DFT results

formula  symmetry  system  functional  remark  result  experiment
KI  Fm-3m  -  GW (G0W0 from PBE)  -  calculated electronic band gap 5.99 eV  band gap 6.2 eV (B1 (NaCl-type))
CGe2Si7  No. 160  -  PET-OMat-S (machine-learned potential)  -  atomic volume 18.9 Å³ per atom  -
HfZrO4  No. 115  +1.5% biaxial strain in the (001) plane  PBEsol  without LO-TO splitting  highest phonon wavenumber at q = 0 (without LO–TO splitting) 642 cm⁻¹  -
GaAlB2P4  No. 25  -  PBE  doubtful: it includes the strain energy of another functional's geometry  formation energy per atom 0.30 eV/atom  -
Zn2As2O7  No. 12  +2% uniaxial strain along [010]  PBE  -  calculated smallest direct gap 2.072 eV  -
Fe2Pt2Ni  I4mm  on the lattice of Fe2Co2Ni  PBEsol  -  magnetization M 0.93 μB/atom  -
CdTeMoO6  -  sheet  PBE  -  ionization energy 7.77 eV  -
NiAs-type FeTe  -  -  rev-vdW-DF2  -  density of states N(E) averaged over approximately E_F ± 0.2 eV 0.914 states/eV per atom; Fermi velocity averaged over the Fermi surface 3.046 10⁵ m/s; spin polarisation of the electronic states near the Fermi level -22.38 %; highest spin magnetic moment among all atomic sites 1.682 Bohr magnetons  FeTe (P4/nmm): ordered moment 2 μB (for Fe)
CuBiH4  No. 166  -  MS2  -  atomic volume 10.1 Å³ per atom  -
GaSe  -  sheet, +0.75% biaxial strain in its plane  PBEsol+D3  without LO-TO splitting  highest phonon wavenumber at q = 0 (without LO–TO splitting) 316 cm⁻¹  -
RbKAs2F12  P-1  -  PBEsol  -  polycrystalline transverse sound velocity 1.355 km s⁻¹; Debye temperature derived from elastic moduli 181.3 K  -
In  No. 12  -  PBE  -  density of states N(E) averaged over approximately E_F ± 0.4 eV 0.461 states/eV per atom  -
Ti2TaNb3N6  No. 8  +2.4% biaxial strain in the (100) plane, other dimensions held  PBE  -  average in-plane stress (tensile positive) 14.52 GPa  -
InAl2P3  No. 156  -  WC  -  calculated electronic band gap 1.20 eV  -
SbNbSe4  P-6m2  -  LDA  -  formation energy per atom -0.39 eV/atom  -
BaLiTeF  No. 129  -2.4% biaxial strain in the (110) plane, other dimensions held  PBEsol  -  average nearest-neighbor distance 2.674 Å; minimum first-shell distance around Ba 2.621 Å; distance from barium to the furthest atom in its first coordination sphere 2.621 Å  -
W3MoS4Se4  No. 8  +1.5% shear strain between [001] and [010]  PET-OMat-S+D3(BJ) (machine-learned potential)  -  energy relative to the unstrained structure 1.046 meV atom⁻¹; stress in shear 1.191 GPa  -
Au5Ag6In3  No. 156  -  PBEsol  -  density of states N(E) averaged over approximately E_F ± 0.4 eV 0.269 states/eV per atom  -
Sc2AlGaO6  No. 146  -  PBEsol  -  formation energy per atom -3.06 eV/atom  -
Al4PAs3  No. 38  -  PBEsol  -  atomic volume 22.3 Å³ per atom  -
MnP-type FeAs  -  -  MACE-MPA-0 (machine-learned potential)  -  atomic volume 13.2 Å³ per atom  volume 13.81 Å³/atom (diffraction)
BiSb3SeTe5  No. 8  +2.4% biaxial strain in the (010) plane  PBE+D3(BJ)  doubtful: the gap is so narrow that the bands may be crossed or inverted  calculated electronic band gap 0.09 eV  -
In2GaAlSb4  Pmm2  -1% biaxial strain in the (001) plane  SevenNet-l3i5 (machine-learned potential)  -  atomic volume 32.9 Å³ per atom  -
MnS2  No. 166  -  rev-vdW-DF2  -  formation energy per atom -0.67 eV/atom  MnS2 (hauserite, Pa-3): formation enthalpy -223.8 kJ/mol, or -0.7732 eV/atom (298.15 K)